Al2 As3 Ga2 N1 (space group #115) | r²SCAN+D3(BJ) | computed band gap: 0.84 eV
C2H7N3O2 (space group #2) | HSE06+D3(BJ) | volume: 7.8 Å³ per atom [observed: volume = 7.98 Å³/atom (293 K, diffraction)]
As1 Cl3 (space group #148), at 1.5 GPa | HSE06+D3 | change in volume: -19.55 %
Al5 Ni1 Ru4 (space group #12) | r2SCAN | energy of formation: -0.76 eV per atom
Ni1 Pd4 Pt5 (space group #123) | PET-OMat-S (machine-learned potential) | energy of formation: -0.06 eV per atom
Cu2 Ni2 Rh1 Ta1 (space group #44) | HSE06 | lowest optical phonon at the zone centre (negative if imaginary): 80.47 cm⁻¹
Cu2ZnPbSe3Te (space group Cm) | PBEsol | volume: 24.7 Å³ per atom
Sb1 Sc1 (space group #221) | HSE06 (remark: doubtful: it includes the strain energy of another functional's geometry) | energy of formation: -0.68 eV per atom [observed: Sb1 Sc1 (Fm-3m): formation enthalpy = -224 kJ/mol (298 K, direct synthesis calorimetry)]
ZrSn2S2Se4 (space group Cm), at 2 GPa | PET-OMat-S+D3(BJ) (machine-learned potential) | volume: 23.1 Å³ per atom
Se6 Ti2 V1 (space group #12), on the lattice of Mo2VSe6 | rev-vdW-DF2 | mean distance to the nearest neighbour: 2.501 Å | mean distance from the Ti site to its 8 nearest neighbours: 2.719 Å
Ge2 Nb2 Si4 W1 (space group #12) | r2SCAN | shortest distance from W to its first shell of neighbours: 2.654 Å | longest distance from W to its first shell of neighbours: 2.732 Å
Ca2 Co1 I6 (space group #162), at 1 GPa | PBEsol+DMFT | largest lasting moment of a d shell in the paramagnet: 2.972 μB | largest instantaneous moment of a d shell: 2.979 μB